compound; symmetry; theory; remark; result; expt.
tetragonal Heusler Rh2FeSn; -; r²SCAN; -; net magnetization 1.0 μB/atom; saturation moment per atom 0.925 μB
tetragonal LaTeCl; P4/nmm; HSE06; -; maximum directional lattice thermal conductivity κ_lat at T = 300 K (BTE with HSE06 force constants) 3.60 W/mK; -
cubic Cs12K3Au4; Im-3m; r²SCAN; -; bulk modulus B 4 GPa; -
trigonal BiSb4Te7 (0001); P-3m1; r²SCAN+rVV10; -; specific surface energy 0.2 J m⁻²; -
hexagonal TmCuAl; P-62m; r²SCAN, for the best-conducting or the mean polarisation; above a zero of ε1 at 1.43 eV that is too damped to count; energy of the lowest-lying plasmon mode for the most conducting or the mean polarization 14.75 eV; -
orthorhombic Y2Ti3O9 (301); Pnma; r²SCAN; -; specific surface energy 1.3 J m⁻²; -
orthorhombic CaSb3O7; Pnma; r²SCAN; -; "ρ_calc 5.31 g/cm³; energy above the convex hull of competing phases 234 meV/atom; cohesive energy 4.37 eV atom⁻¹; Fermi-level density of states 0.24 per eV per atom"; -
hexagonal LaMn2Ni3; P6/mmm; r²SCAN; -; "largest atom-resolved magnetic moment 3.56 μB; μ0M 1.05 T; Fermi-level spin polarization magnitude 34 %; energy by which FM order is favored over the best competing order 33 meV per magnetic atom"; -
monoclinic Ra4Al2O7; P21/c; r²SCAN; -; net magnetization 0.0 μB/atom; -
monoclinic Ho4MgS7; C2/m; r²SCAN+rVV10; 4f moments left out; net magnetization 0.0 μB/atom; -
orthorhombic Zr2Se; Pnnm; r²SCAN+rVV10; -; "bandwidth of hyperbolic dispersion 0.00 eV; C* value in CIELAB colour space 3; CIELAB L* 77; CIELAB a* 0.00; CIE 1976 colour parameter b* 3; lowest plasma energy Ep over electric-field directions 1.61 eV"; -
Mg2Ni2Ge; Immm; G0W0@r²SCAN; -; "G0W0 electron lifetime at 2 eV 6.8 fs; electron inelastic mean free path λ at 2 eV in the G0W0 approximation 6.3 nm; electron inelastic mean free path λ at 5 eV in the G0W0 approximation 2.0 nm; inelastic lifetime τ of 2 eV holes in the G0W0 approximation 4.0 fs; hole λ_inel (2 eV, G₀W₀) 0.5 nm"; -
trigonal BiTiRuO6; P312; Boltzmann equation in r²SCAN; -; "ratio of coherence conductivity κc to total lattice thermal conductivity κL at 300 K (BTE with the r2SCAN functional) 15.33 %; mean relative phonon linewidth at 300 K (BTE, r2SCAN) 3.49 %"; -
tetragonal AgZnInSe3 (001); I-42d; r²SCAN+rVV10; -; specific surface energy 0.6 J m⁻²; -
cubic GeTe; Fm-3m; rev-vdW-DF2; -; net magnetization 0.0 μB/atom; -
rhombohedral TiNbC2; R-3m; r²SCAN; -; E_f -0.8 eV atom⁻¹; -